Simulation summary

BaCuSn3 (space group No. 107)
functional: PET-OMat-S (machine-learned potential)
elastic constant C44: 20.73 GPa
Poisson's ratio (Hill average): 0.342
longitudinal speed of sound in a polycrystal: 3.204 km/s
transverse speed of sound in a polycrystal: 1.569 km/s
elastic Debye temperature: 173.7 K

rock salt HfN (space group No. 225), uniaxially strained by +2.4% along [111]
functional: HISS+SOC
volume: 11.6 Å³/atom
experimental value: unstrained HfN (Fm-3m): volume = 11.53 Å³/atom (diffraction)

TiHfV2N4 (space group P3m1)
functional: optB88-vdW
density of states within about 0.2 eV of the Fermi level: 0.581 states/eV per atom

GaAlS2Se (space group No. 8), -0.5% (100) biaxial strain
functional: rVV10
lowest optical phonon at the zone centre (negative if imaginary): 87.61 cm⁻¹

ZrTi2B2 (space group No. 139)
functional: DFT (PBEsol)
density: 5.535 g/cm³
mean distance to the nearest neighbour: 2.189 Å
lattice constant a: 3.498 Å
lattice constant c: 10.23 Å
mean distance from the Ti site to its 8 nearest neighbours: 2.454 Å

K2PbF2Cl2 (space group No. 139)
functional: SevenNet-l3i5 (machine-learned potential)
bulk modulus: 23 GPa

ordered Si0.25Ge0.75S2 (space group No. 121)
functional: MACE-MPA-0+D3(BJ) (machine-learned potential)
volume: 21.7 Å³/atom

Hf3TiN (space group No. 221)
functional: DFT (PBEsol)
volume: 17.1 Å³/atom

SrCuGe (space group P-6m2)
functional: mBEEF
formation energy: -0.44 eV/atom

Ta2NbTiN4 (space group No. 25)
functional: r²SCAN+SOC
formation energy: -1.38 eV/atom

MnCo3Ga4 (space group No. 123)
functional: DFT (PBEsol)
elastic constant C13: 156.2 GPa
elastic constant C33: 197.5 GPa
elastic constant C44: 120.0 GPa
largest spin moment on one atom: 2.365 μB
Poisson's ratio (Hill average): 0.306
longitudinal speed of sound in a polycrystal: 5.627 km/s

ordered CuIn0.5Al0.5Se0.5S1.5 (space group No. 1)
functional: DFT (PBEsol)
remark: doubtful
static dielectric constant: 11.4

MnP-type WP (space group No. 62), uniaxially strained by +2% along [100]
functional: r2SCAN meta-GGA
density of states within about 0.2 eV of the Fermi level: 0.386 states/eV per atom
energy relative to the unstrained cell: 4.155 meV/atom
uniaxial stress, positive in tension: 4.459 GPa

SrMgLaIn (space group No. 99)
functional: optB88-vdW
volume: 32.6 Å³/atom

chalcopyrite ZnGeN2
functional: GLLB-SC
hole mass (harmonic mean over directions): 0.497 m_e

SrSnSb2O8 (space group C2/m)
functional: r²SCAN+D3(BJ)-ATM
volume: 14.9 Å³/atom

ordered ScNbSn0.25Ge0.75 (space group No. 107)
functional: r2SCAN meta-GGA
formation energy: -0.65 eV/atom

PtZn2 (space group No. 164)
functional: r2SCAN meta-GGA
density of states within about 0.2 eV of the Fermi level: 0.397 states/eV per atom

SbTe2 (space group No. 12)
functional: LAK
density of states within about 0.2 eV of the Fermi level: 0.424 states/eV per atom

ScPdAg (space group No. 194)
functional: r2SCAN meta-GGA
volume: 17.7 Å³/atom

BeCd2Se3 (space group Cc)
functional: r2SCAN meta-GGA
formation energy: -0.79 eV/atom

rhombohedral MoS2, uniaxially strained by +2% along [1-100], zero transverse strain
functional: DFT-LDA
lowest optical phonon at the zone centre (negative if imaginary): 289.8 cm⁻¹

Rb2LiRhBr6 (space group No. 164)
functional: DFT (PBEsol)
volume: 29.3 Å³/atom

Ti3Pd5 (space group No. 123)
functional: HSE12s
computed band gap: 0.00 eV

GaO (space group No. 44), uniaxially strained by +1% along [010], zero transverse strain
functional: DFT-LDA
energy relative to the unstrained cell: 0.438 meV/atom
uniaxial stress, positive in tension: 1.002 GPa

LiYS2 (space group No. 141)
functional: MACE-MPA-0+D3(BJ) (machine-learned potential)
volume: 19.6 Å³/atom

PtCu (space group No. 129)
functional: DFT (PBEsol)
resistivity at 300 K: 6.3 μΩ cm

Pb3O4 (space group No. 55), uniaxially strained by +4.5% along [010]
functional: r2SCAN meta-GGA
computed smallest direct gap: 1.843 eV

Ti3Cd2 (space group No. 166)
functional: r2SCAN meta-GGA
density: 6.594 g/cm³
mean distance to the nearest neighbour: 2.858 Å
lattice constant a: 4.692 Å
lattice constant c: 14.60 Å
mean distance from the Cd site to its 14 nearest neighbours: 3.083 Å

VCrIr3Ni3 (space group No. 187)
functional: r2SCAN meta-GGA
volume: 12.6 Å³/atom

ordered CuGaSe1.5S0.5 (space group No. 5)
functional: PET-OMat-S (machine-learned potential)
bulk modulus: 63 GPa

CaFeOS (space group Cmc21)
functional: r2SCAN meta-GGA
volume: 17.0 Å³/atom
experimental value: CaFeOS (P63mc): volume = 17.29 Å³/atom (293 K, diffraction)